With SevenNet-0+D3(BJ) (machine-learned potential), we obtain for WMoSe2S2 (space group P-6m2) (2 + 2 superlattice) a B0 of 59 GPa.
Calculations on CoNiSi4 (space group P4/mmm) with PBE yield a formation enthalpy of -0.45 eV per atom.
Calculations on a nanosheet of copper iodide CuI (two layers, parallel, I over I) with revPBE+D3(BJ) yield an electron affinity (EA) of 2.67 eV.
Calculations on CuAu-ordered GaSb₀.₅As₀.₅ (space group P-4m2) (1 + 1 superlattice) with B3PW91 yield a calculated band gap of 0.90 eV. As measured, GaSb0.5As0.5 (alloy, F-43m) has a band gap of 0.81 eV.
With PBEsol, we obtain for TiNiSi (space group F-43m) a formation enthalpy of -0.82 eV per atom.
With PET-OMAD-S (machine-learned potential), we obtain for TaNbTiCN₂ (space group P1) (2 + 2 superlattice) a Hill-averaged shear modulus GH of 133.4 GPa, a Young's modulus E in the Hill approximation of 340.0 GPa, a νH of 0.274, a vL (polycrystal) of 6.901 km/s, a polycrystalline transverse sound velocity of 3.849 km/s and a Debye characteristic temperature from elastic data of 571.7 K.
Calculations on A15 Nb₃Sn (space group Pm-3n) with PBEsol yield a volume per atom of 18.1 A^3/atom. When it is measured, the volume is 18.64 Å³/atom (diffraction).
With LDA, we obtain for a sheet of Bi2Se2Te (two layers, turned 180°, Se over Se) a calculated minimum vertical band gap of 1.067 eV.
With r²SCAN, we obtain for TaNbW₂C₂N₂ (space group Pmm2) (1 + 1 superlattice) an average bond length from Nb to its 6 closest atoms of 2.240 Å.
Calculations on Cd₂MgZnS₂Se₂ (space group P3m1) (1 + 1 superlattice) with LDA yield an average electron effective mass of 0.12 m_0.
With PBE, we obtain for intermetallic CoPtNi₂Cu₂ (space group P3m1) (1 + 1 superlattice) an electronic DOS in a window of about ±0.4 eV centered on the Fermi energy of 1.039 states/eV per atom, a spin polarisation in the vicinity of the Fermi level of -55.24 % and a largest on-site spin moment of 1.772 μB.
With PBE, we obtain for HgZnS2 (space group R3m) a volume per atom of 23.4 A^3/atom.
With EAM (force field), we obtain for intermetallic CoPd₂Ni₂ (space group R3m) a volume per atom of 12.8 A^3/atom.
With PBE, we obtain for In₂B₂N₂SbAs (space group R3m) (1 + 1 superlattice) a volume per atom of 16.6 A^3/atom.
Calculations on a sheet of SnSSe (two layers, parallel, Se over S) with PBE0@PBE (remark: doubtful) yield an ionization energy of 7.23 eV.
Calculations on Ru₂Ni₂GeSi₃ (space group Pm) with MACE-MPA-0 (machine-learned potential) yield a B0 of 161 GPa.
Calculations on Fe2Pt4CuNi (space group Pmma) (2 + 2 superlattice) with EAM (force field) yield a volume per atom of 12.8 A^3/atom.
With PBE, we obtain for ScVSiGe (space group Pm) (1 + 1 superlattice) an electronic DOS in a window of about ±0.4 eV centered on the Fermi energy of 0.596 states/eV per atom.
With PBE, we obtain for intermetallic FeNi₂ (space group P-6m2) a density ρ of 8.597 g/cc, a ⟨dNN⟩ of 2.498 Å, a lattice parameter a of 2.506 Å and an average bond length from Ni to its 12 closest atoms of 2.508 Å. When FeNi2 (awaruite, Pm-3m) is measured, the density is 8.1 g/cm³ (natural mineral, specific gravity, minor Co, S and SiO2).
Calculations on intermetallic AgIr (space group P4/mmm) (1 + 1 superlattice) with PET-OMAD-S (machine-learned potential) yield a volume per atom of 15.2 A^3/atom.
With PET-OMat-S (machine-learned potential), we obtain for GaAlBiSb (space group P3m1) (2 + 2 superlattice) a volume per atom of 31.9 A^3/atom.
Calculations on a nanosheet of Sb₂SSeTe (two layers, parallel, Te over Se) with r2SCAN+D3(BJ) (remark: doubtful) yield an ionization energy of 5.96 eV.
With Stillinger-Weber (force field), we obtain for Cd₄Zn₂Se₃S₃ (space group Pc) (2 + 2 superlattice) a Hill-averaged shear modulus GH of 34.98 GPa and a Young's modulus E in the Hill approximation of 88.89 GPa.
With PBEsol, we obtain for the nickel ruthenium silicide NiRuSi₄ (space group P4/nmm) (2 + 2 superlattice) a volume per atom of 13.9 A^3/atom.
With Stillinger-Weber (force field), we obtain for Cd3ZnS2Se2 (space group Pm) a volume per atom of 24.9 A^3/atom.
Calculations on a sheet of TaS2 (two layers, parallel, S over S) with PBE+D3(BJ) yield an electronic DOS in a window of about ±0.2 eV centered on the Fermi energy of 0.751 states/eV per atom and a bilayer binding energy of 0.363 J/m2.
With HSE06@PBE, we obtain for a nanosheet of lead chloride PbCl₂ (two layers, turned 180°, Cl over Cl) a calculated minimum vertical band gap of 4.414 eV.
Calculations on the hafnium zirconium cobalt phosphide HfZrCoP (space group P-1) (2 + 2 superlattice) with PBEsol yield an electronic DOS in a window of about ±0.4 eV centered on the Fermi energy of 0.792 states/eV per atom.
Calculations on the gallium aluminum indium phosphide Ga₂AlInP₄ (space group P222₁) (2 + 2 superlattice) with PBE yield a volume per atom of 22.1 A^3/atom.
With PET-MAD-S 1.6 (machine-learned potential), we obtain for CdHgSTe (space group R3m) a B0 of 46 GPa.
Calculations on Li₂AgAuPd₂O₄ (space group Pmm2) (1 + 1 superlattice) with LDA yield a hole effective mass (harmonic mean over directions) of 0.435 m_0.
With r²SCAN, we obtain for CaCl2-type CaBr₂ (remark: doubtful) a hole effective mass (harmonic mean over directions) of 1.266 m_0.